Task: estimate the r2SCAN result for a (213) slab of KHf2N3 (space group I4/mmm, No. 139).
Answer: specific surface energy 1.59 J/m²

Q: What does r2SCAN give for a (112) slab of L10 PdZn (space group P4/mmm, No. 123)?
A: The vacuum work function is 4.48 eV.

Q: What does r2SCAN give for Zr3C2As2 (space group R-3m, No. 166)?
A: The density is 6.72 g/cm³, the E_compound − E_competing phases is 254 meV per atom, the cohesive energy (E_coh) is 6.23 eV per atom and the N(E_F) is 0.23 per eV per atom.

Q: What does PBEsol give for a (211) slab of Rh3In5Te2 (space group I-43m, No. 217)?
A: The specific surface energy is 0.77 J/m².

Q: What does r2SCAN+U give for Na2Ca6Mn8H3Si15BO45 (space group P1, No. 1)?
A: The shear modulus μ is 51 GPa and the E is 130 GPa.

Q: What does r2SCAN+rVV10 give for La3Bi5O8I8 (space group P4mm)?
A: The density is 7.15 g/cm³, the E_compound − E_competing phases is 10 meV per atom and the cohesive energy (E_coh) is 4.33 eV per atom.

Q: What does r2SCAN+rVV10 give for a (11-20) slab of Zn3Se2S (space group P3m1, No. 156)?
A: The specific surface energy is 0.57 J/m².

Q: What does r2SCAN+rVV10 give for Mg2ZnTe3 (space group C2/m)?
A: The net magnetization is 0.00 μB per atom.

Task: estimate the r2SCAN result for Ba3SrSn2RuO10 (space group Cmc21, No. 36).
Answer: enthalpy of formation -2.34 eV per atom

Q: What does r2SCAN give for IrPt3Ge4 (space group P21/m)?
A: The bulk modulus B is 172 GPa.

Q: What does a learned potential, on slabs that it relaxed and DFT didn't give for CdIn2GeP4 (space group I-42m, No. 121)?
A: The average surface energy of the equilibrium crystal shape from slabs relaxed with a machine-learned potential rather than DFT is 0.91 J/m², the relative area of the predominant {hkl} family on the equilibrium crystal shape (ECS), from MLIP-optimized slabs without DFT reoptimization is 44 %, the equilibrium morphology flatness from MLFF-optimised slabs without DFT re-optimisation is 1, the Wulff shape elongation (MLIP-relaxed slabs, no DFT relaxation) is 1 and the Wulff particle sphericity Ψ (surface slabs relaxed by a machine-learning force field, not DFT) is 0.95.

Q: What does rev-vdW-DF2 give for CsZr3Te2 (space group Cmcm, No. 63)?
A: The net magnetization is 0.00 μB per atom.

Task: estimate the r2SCAN result for Ca3Zn4Ga7 (space group Immm, No. 71).
Answer: shear modulus μ 41 GPa and E 102 GPa

Q: What does r2SCAN give for ScHfSb (space group I4/mmm, No. 139)?
A: The net magnetization is 0.00 μB per atom.

Task: estimate the r2SCAN result for Ta2Re5GeB2 (space group P4/mbm).
Answer: enthalpy of formation -0.28 eV per atom

Q: What does r2SCAN give for CuTi8Sn7F48 (space group P4/m)?
A: The density is 3.20 g/cm³, the E_compound − E_competing phases is 49 meV per atom and the cohesive energy (E_coh) is 4.79 eV per atom.

Task: estimate the r2SCAN result for Sc2Ti5MoN8 (space group C2/m).
Answer: site magnetic moment (max.) 0.42 μ_B, μ_0M_s 0.03 T and modulus of the electron spin polarization P(E_F) 1 %

Q: What does r2SCAN+rVV10 give for Na5VWSe8 (space group C2)?
A: The V/N is 26.8 Å^3/atom.

Q: What does r2SCAN give for H-phase Ti2AlC?
A: The enthalpy of formation is -0.79 eV per atom.

Task: estimate the r2SCAN result for a (211) slab of W5Si3-type pentavanadium trisilicide.
Answer: vacuum work function 4.50 eV

Q: What does PBEsol give for MnIrTe4 (space group P-3m1, No. 164)?
A: The shear modulus μ is 24 GPa and the E is 62 GPa.

Task: estimate the r2SCAN+U result for Al3VO6 (space group R-3).
Answer: density 4.25 g/cm³ and E_compound − E_competing phases 18 meV per atom

Q: What does r2SCAN give for a (123) slab of Co2Ni3Be4Si2 (space group Immm, No. 71)?
A: The vacuum work function is 5.03 eV.

Q: What does r2SCAN+rVV10 give for a (100) slab of CdTe2 (space group Pa-3, No. 205)?
A: The ionization energy is 4.84 eV.

Task: estimate the r2SCAN result for a (0001) slab of K3Dy(AsO4)2 (space group P-3m1, No. 164) (remark: the crystal distorts in a learned potential; 4f levels left out).
Answer: electron affinity (semilocal DFT) 1.63 eV and VBM depth below vacuum (semi-local functional) 6.28 eV

Q: What does r2SCAN+rVV10 give for the (011) surface of Sr2BeAs2 (space group Pmmn)?
A: The specific surface energy is 0.68 J/m².

Task: estimate the r2SCAN result for Ca3SbN (space group Cmcm).
Answer: V/N 23.8 Å^3/atom
In experiments on Ca3SbN (Pm-3m), the volume is 22.87 Å³/atom (diffraction).

Task: estimate the r2SCAN result for AcTcGe3 (space group Pm-3n, No. 223).
Answer: density 8.71 g/cm³, cohesive energy (E_coh) 4.70 eV per atom and N(E_F) 0.62 per eV per atom

Task: estimate the r2SCAN result for La4IrIn12 (space group Im-3m, No. 229).
Answer: density 8.05 g/cm³, E_compound − E_competing phases 1 meV per atom, cohesive energy (E_coh) 3.64 eV per atom and N(E_F) 0.31 per eV per atom

Q: What does r2SCAN give for Ti2Fe2CoAl (space group P3m1)?
A: The bulk modulus B is 207 GPa.

Q: What does HSE06 give for Rb3Li2CuSb2 (space group R-3m, No. 166)?
A: The calculated E_g is 1.68 eV.

Task: estimate the r2SCAN result for O at infinite dilution in MoRe4C3 (space group P-6m2, No. 187).
Answer: ΔH_sol(O on C site) -1.60 eV, enthalpy of solution of O substituting for C at the solubility limit 1.52 eV and change in supercell volume on replacing one carbon atom with oxygen 0.0 Å^3